HSE06@PBE predicts that GeSiO4 (space group Cmmm) has a calculated smallest direct gap of 5.065 eV. HSE06 predicts that 2H-NbLiS₂ has a calculated smallest direct gap of 2.242 eV. HSE06 predicts that the (010) face of yttrium scandium indium nitride YScInN₃ (space group Imm2) (7.1 Å thick film) has a calculated smallest direct gap of 2.474 eV. rev-vdW-DF2 gives a 2D slab of SnSO₄ (stannous sulfate) (space group Pnma) (1 monolayer) a calculated smallest direct gap of 4.409 eV. PBE gives the (11-20) surface of GaAlAsSb (space group P3m1) (8.4 Å film) a calculated smallest direct gap of 1.258 eV. PBE+D4 predicts that anti-K2NiF4-type Ca₄P₂O has a calculated smallest direct gap of 1.487 eV. PBEsol predicts that a NaNCO(112̄0) slab (space group R3m) (6.9 Å thick film) has a calculated smallest direct gap of 4.655 eV. PBE+D3(BJ) gives the (100) face of gallium aluminum oxide GaAlO₃ (space group Pmn2₁) (6.1 Å thick film) (remark: doubtful: the cells may differ in a second way, such as a distortion that only some of them made, so their differences needn't come from the stated change) a calculated smallest direct gap of 2.835 eV. As measured, GaAlO3 (alloy, R-3c) has a band gap of 6.45 eV (film, XPS energy-loss onset). r2SCAN gives the (10-10) surface of In3Al3SbP2As3 (space group P31m) (6.2 Å film) a calculated smallest direct gap of 1.513 eV. PBE gives a theta-aluminum oxide(100) slab (space group C2/m) (5.8 Å thick film) a calculated smallest direct gap of 4.239 eV. Experiment gives bulk Al2O3 (α, R-3c) a band gap of 8.8 eV (direct). rev-vdW-DF2 gives a 2D slab of lead tin oxide PbSnO₂ (space group P4/nmm) (1 monolayer) a calculated smallest direct gap of 2.461 eV. LDA gives a (110) surface slab of Si₂N₂O (disilicon dinitride oxide) (~14 Å thick, outermost N replaced by P) a calculated smallest direct gap of 1.924 eV. HSE06 predicts that zinc blende cadmium(II) oxide has a calculated smallest direct gap of 0.996 eV. As measured, CdO (Fm-3m) has a smallest direct gap of 2.28 eV (100 K, thermoreflectance). HSE06 predicts that an YCN(010) slab (space group C2/m) (9.3 Å thick film) has a calculated smallest direct gap of 1.125 eV. PBE+D3 predicts that the (11-20) surface of Mg2AsI (space group R3m) (6.7 Å film) has a calculated smallest direct gap of 1.392 eV. HSE06@PBE gives an ordered Mg₀.₅Cd₀.₅Te(112̄0) slab (space group P3m1) (6.9 Å thick film) a calculated smallest direct gap of 2.863 eV.